At the revTPSS level, rhombohedral CoNiSi2Ge2 in R-3m shows an electronic DOS g(E_F) of 0.199 states/eV per atom.

According to DFT-PBEsol, PdNiSi in P63/mmc has an electronic DOS g(E_F) of 0.522 states/eV per atom.

At the DFT-PBE level, tetragonal Y6InC2Pb in P4/mmm shows an electronic DOS g(E_F) of 0.324 states/eV per atom.

At the DFT (r2SCAN) level, monoclinic PbSn9 in C2 (1 GPa) shows an electronic DOS g(E_F) of 0.384 states/eV per atom.

At the DFT (LDA) level, TiGe in P4/nmm (on the lattice of TiCu) shows an electronic DOS g(E_F) of 1.050 states/eV per atom and an average Fermi velocity of 3.532 10⁵ m/s.

At the DFT-PBE level, CoFe in Imma (started as C2/m) shows an electronic DOS g(E_F) of 0.659 states/eV per atom, an average Fermi velocity of 3.824 10⁵ m/s, a degree of spin polarisation around E_F of -57.77 %, a largest atomic spin magnetic moment of 2.701 μ_B and a relative total energy (Imma phase taken as zero) of -0.07 meV/atom. In experiments on CoFe (Pm-3m), the ordered moment is 2.9 μB (for Fe, ordered alloy, neutron diffraction and magnetometer).

At the WC level, cubic Li2PdGa in F-43m shows an electronic DOS g(E_F) of 0.371 states/eV per atom and an average Fermi velocity of 8.413 10⁵ m/s.

According to DFT-PBEsol, YB6 in Pm-3m has an electronic DOS g(E_F) of 0.123 states/eV per atom.

At the DFT-PBE level, tetragonal Pb2CGe in P-4m2 shows an electronic DOS g(E_F) of 0.310 states/eV per atom and an average Fermi velocity of 3.944 10⁵ m/s.

At the LDA+SOC level, trigonal TiMoS2Se2 in P3m1 (in the WMoS2Se2 lattice) shows an electronic DOS g(E_F) of 0.275 states/eV per atom.

At the DFT-PBE level, rock-salt hafnium(IV) carbide shows an electronic DOS g(E_F) of 0.140 states/eV per atom.

At the DFT (r2SCAN) level, La2MnFeO6 in P4/mmm (at 5 GPa) shows an electronic DOS g(E_F) of 0.265 states/eV per atom and a degree of spin polarisation around E_F of -39.71 %.

At the DFT-PBEsol level, orthorhombic CuCoPtNi in Pmmm shows an electronic DOS g(E_F) of 1.340 states/eV per atom, an average Fermi velocity of 2.584 10⁵ m/s, a degree of spin polarisation around E_F of -62.17 % and a largest atomic spin magnetic moment of 1.744 μ_B.

According to PBE+D3(BJ), rhombohedral PbSiAs2 in R3m has an electronic DOS g(E_F) of 0.149 states/eV per atom and an average Fermi velocity of 4.476 10⁵ m/s.

At the vdW-DF-C09 level, hexagonal ordered Ta0.5Nb0.5N in P-6m2 (6 GPa) shows an electronic DOS g(E_F) of 0.181 states/eV per atom and an average Fermi velocity of 4.672 10⁵ m/s.

According to DFT (r2SCAN), trigonal Sn2Si3Ge4C in P3m1 (4 GPa) (remark: doubtful: the k-mesh, or the interpolation on it, may be too coarse) has an electronic DOS g(E_F) of 0.214 states/eV per atom.

At the PW91 level, trigonal Sn4CuAu3 in P-3m1 ((0001)-plane biaxial strain: +2%) shows an electronic DOS g(E_F) of 0.359 states/eV per atom.

At the DFT-PBE level, orthorhombic Mg6LaCu in Amm2 (1.5 GPa) shows an electronic DOS g(E_F) of 0.378 states/eV per atom.

At the DFT-PBE level, monoclinic FeCo2Ni3 in C2/m shows an electronic DOS g(E_F) of 1.041 states/eV per atom, a degree of spin polarisation around E_F of -72.39 % and a largest atomic spin magnetic moment of 2.656 μ_B.

According to DFT-PBEsol, Hg2SbI in P-6m2 (at 0.5 GPa) has an electronic DOS g(E_F) of 0.507 states/eV per atom and an average Fermi velocity of 6.513 10⁵ m/s.

According to DFT-PBEsol, B1 cadmium(II) telluride has an electronic DOS g(E_F) of 0.502 states/eV per atom, an average Fermi velocity of 5.477 10⁵ m/s, an arithmetic mean of the Voigt and Reuss shear moduli of 21.92 GPa, an E_Hill of 58.18 GPa, a ΔE relative to the WZ phase of 118.4 meV/atom and a ν_VRH of 0.327. In the lab, CdTe (F-43m) shows a shear modulus of 14.2 GPa. In the lab, CdTe (cubic, F-43m) shows a Young's modulus of 36.52 GPa. In the lab, CdTe (zincblende, F-43m) shows a Poisson's ratio of 0.41.

At the DFT-PBE level, Sn2CGe in R3m shows an electronic DOS g(E_F) of 0.178 states/eV per atom and an average Fermi velocity of 6.103 10⁵ m/s.

According to DFT-PBE, cubic titanium disilicide in Fm-3m has an electronic DOS g(E_F) of 1.342 states/eV per atom and an average Fermi velocity of 3.167 10⁵ m/s.

At the DFT (LDA) level, VC in P-6m2 shows an electronic DOS g(E_F) of 1.089 states/eV per atom, an average Fermi velocity of 2.667 10⁵ m/s and a ΔE relative to the B1 phase of 378.4 meV/atom.

According to PW91, tetragonal Hf5CN4 in I4/m has an electronic DOS g(E_F) of 0.247 states/eV per atom.

According to revTPSS, cubic K2HgBiF6 in Fm-3m (in the Rb2HgBiF6 lattice) has an electronic DOS g(E_F) of 0.324 states/eV per atom.

According to vdW-DF-cx, orthorhombic BaMnPbSb in Imm2 (in the BaMnPbBi lattice) has an electronic DOS g(E_F) of 0.720 states/eV per atom and a largest atomic spin magnetic moment of 3.907 μ_B.

According to DFT-PBE, PtBi4 in P4/nbm (remark: doubtful) has an electronic DOS g(E_F) of 0.463 states/eV per atom.

At the rVV10 level, trigonal vanadium(IV) sulfide in P-3m1 ((0001)-plane biaxial strain: +3.6%) shows an electronic DOS g(E_F) of 1.261 states/eV per atom, an average Fermi velocity of 2.048 10⁵ m/s, an energy difference ΔE with respect to the unstrained lattice of 23.93 meV/atom and a mean in-plane stress σ_∥ (positive = tensile) of 5.478 GPa.

According to DFT-PBE, HfCoVSi2 in I-4m2 has an electronic DOS g(E_F) of 0.603 states/eV per atom, a degree of spin polarisation around E_F of -13.09 % and a largest atomic spin magnetic moment of 0.804 μ_B.

At the PW91 level, beta-MnO2 in P42/mnm (+2.4% biaxial strain in the (001) plane, other dimensions held) shows an electronic DOS g(E_F) of 0.255 states/eV per atom and a largest atomic spin magnetic moment of 2.422 μ_B. In the lab, unstrained MnO2 (rutile, P42/mnm) shows an ordered moment of 2.34 μB (for Mn, neutron scattering).

According to DFT-PBE, orthorhombic Cu2FeSn in Amm2 (2 GPa) has an electronic DOS g(E_F) of 0.589 states/eV per atom, a degree of spin polarisation around E_F of -33.95 % and a largest atomic spin magnetic moment of 2.304 μ_B.